Computed values

HfW2C3 [P-3m1] | r²SCAN | ρ × λ parallel to the c axis 9.748 10⁻¹⁶ Ω m²
CsRbNa2Ti2O6 [Amm2], +3.6% uniaxial strain along [100] | r2SCAN+D3(BJ) | E_strained − E_unstrained 12.48 meV/atom | uniaxial stress σ (positive in tension) 7.323 GPa
BeZnPbTe3 [Cc] | GGA-PBEsol | lowest Γ-point phonon frequency excluding acoustic modes (imaginary reported as negative) 26.49 1/cm | one-third of the trace of the high-frequency dielectric tensor 11.10 | long-wavelength refractive index n∞ averaged over polarisation directions 3.332
Rb2Cs2Zn4As3P [Cm] | HSE | largest normal-mode wavenumber at the simulation cell's Brillouin-zone center 302.4 1/cm | ΔH_mix relative to RbCsZn2P2 (P-3m1) and RbCsZn2As2 (P-3m1) 2.681 meV/atom
Sc3Os3Ge2Si [P-62m] | MACE-MPA-0 (machine-learned potential) (remark: without LO-TO splitting) | highest optical phonon frequency at Γ 395 1/cm
Mn4AlC [I422] | SevenNet-l3i5 (machine-learned potential) (remark: without LO-TO splitting) | highest optical phonon frequency at Γ 514 1/cm
CdPbSSe [P-6m2] | LDA (remark: without LO-TO splitting) | highest optical phonon frequency at Γ 234 1/cm
Ba4Hf3O10 [I4/mmm] | AM05 (remark: doubtful: it includes the strain energy of another functional's geometry) | formation energy per atom -3.26 eV/atom
TaNb2W2Mo [Amm2] | GAM | density of electronic states g(E) within roughly 0.2 eV on either side of the Fermi level 0.782 states/eV per atom
Ga4AlSb5 [I-4] | LDA | calculated electronic band gap 0.38 eV [experiment: Al0.2Ga0.8Sb (alloy, F-43m): band gap = 0.94 eV (300 K, cast ingot, p-type 8.6e17 to 2.8e18 cm-3, optical)]
Na4AuBr3 [Cmmm] | GAM | lowest Γ-point phonon frequency excluding acoustic modes (imaginary reported as negative) 34.31 1/cm | one-third of the trace of the high-frequency dielectric tensor 3.294 | long-wavelength refractive index n∞ averaged over polarisation directions 1.815
Sr2AlAsO6 [Fm-3m] | GGA-PBEsol (remark: without LO-TO splitting) | highest optical phonon frequency at Γ 786 1/cm
NaLi2GaI4 [I4/mmm] | PET-OMat-S (machine-learned potential) | formation energy per atom -1.07 eV/atom
YScZn4 [C2/m], on the lattice of YScAg4 | GGA-PBEsol | calculated electronic band gap 0.00 eV
RbCO3 [R-3c] | GGA-PBEsol (remark: without LO-TO splitting) | highest optical phonon frequency at Γ 1433 1/cm
InAlP2 [I-42d], +3% biaxial strain in the (001) plane | rVV10 (remark: without LO-TO splitting) | highest optical phonon frequency at Γ 403 1/cm
half-Heusler TaFeSb [F-43m], +2.4% biaxial strain in the (111) plane, other dimensions held | LDA | E_strained − E_unstrained 25.31 meV/atom | average in-plane stress (σxx + σyy)/2 (tensile > 0) 9.850 GPa
La2CuNiSb2 [P-6m2] | PET-OMat-S (machine-learned potential) | c44 45.81 GPa | polycrystalline Poisson's ratio ν (Hill average) 0.288 | polycrystalline P-wave velocity 4.145 km/s | transverse wave speed cT in a polycrystalline solid 2.262 km/s | Debye temperature ΘD from the average sound velocity 259.2 K
BaSrCrTaO6 [F-43m] | PBEsol+U (remark: not the ground state; doubtful: it includes the strain energy of another functional's geometry) | ΔH_mix relative to Sr2CrTaO6 (I4/m) and Ba2CrTaO6 (I4/m) 7.993 meV/atom
YMn2Ge2 [I4/mmm] | HSE (remark: without LO-TO splitting) | highest optical phonon frequency at Γ 253 1/cm
RbLaSSe [R3m] | r²SCAN (remark: without LO-TO splitting) | highest optical phonon frequency at Γ 219 1/cm
fluorite-type Al2Cu | GGA-PBEsol | calculated electronic band gap 0.00 eV [experiment: Al2Cu (Al2Cu type, I4/mcm): band gap = 0 eV (a metal, no gap)]
In2Ga3P3As2 [R3m] | r2SCAN+D3(BJ)-ATM+SOC | average electron effective mass 0.07 m₀
W3Mo5 [C2] | PET-OMAD-S (machine-learned potential) | isotropic shear modulus μ (Hill approximation) 103.3 GPa | Young's modulus (Voigt–Reuss–Hill average) 275.2 GPa | polycrystalline Poisson's ratio ν (Hill average) 0.333 | polycrystalline P-wave velocity 5.455 km/s | transverse wave speed cT in a polycrystalline solid 2.732 km/s | Debye temperature ΘD from the average sound velocity 366.2 K
TaNbV2C3 [R3m] | GGA-PBEsol | V/N 10.9 Å3/atom
Ga5P2As3 [I-4m2], on the lattice of In5P2As3 | MACE-MPA-0 (machine-learned potential) (remark: without LO-TO splitting) | highest optical phonon frequency at Γ 262 1/cm
orthorhombic NiGe, -2% biaxial strain in the (001) plane | HSE | lowest Γ-point phonon frequency excluding acoustic modes (imaginary reported as negative) 109.0 1/cm
HgZn4Te5 [I-4m2], at 4 GPa | HSE | volume change -7.077 %
KCuTe [P-6m2] | GGA-PBEsol | hole conductivity effective mass (directional harmonic mean) 0.243 m₀ | isotropic shear modulus μ (Hill approximation) 19.81 GPa | Young's modulus (Voigt–Reuss–Hill average) 49.59 GPa | c11 93.30 GPa | c12 37.17 GPa
PbSe2 [I4/mcm], -0.75% uniaxial strain along [100] | r²SCAN | c 7.811 Å | crystallographic density Dx 7.416 g/cm^3 | average nearest-neighbour interatomic distance 2.648 Å | shortest Se–neighbor distance in the first coordination shell 2.377 Å | maximum distance from Se to its first-shell neighbors 2.377 Å | average transverse strain 0.328 % [experiment: unstrained PbSe2 (I4/mcm): a = 6.427, c = 7.703 Å (powder X-ray diffraction)]
Pb2SeTe [Pmm2], +1.6% uniaxial strain along [010] | GGA-PBEsol (remark: doubtful: the gap is so narrow that the bands may be crossed or inverted) | calculated electronic band gap 0.13 eV [experiment: unstrained PbSe0.5Te0.5 (alloy, Fm-3m): band gap = 0.3 eV (300 K, optical gap)]
Sr3Sc2O6 [I4/mmm] | GGA-PBEsol | static εr 30.2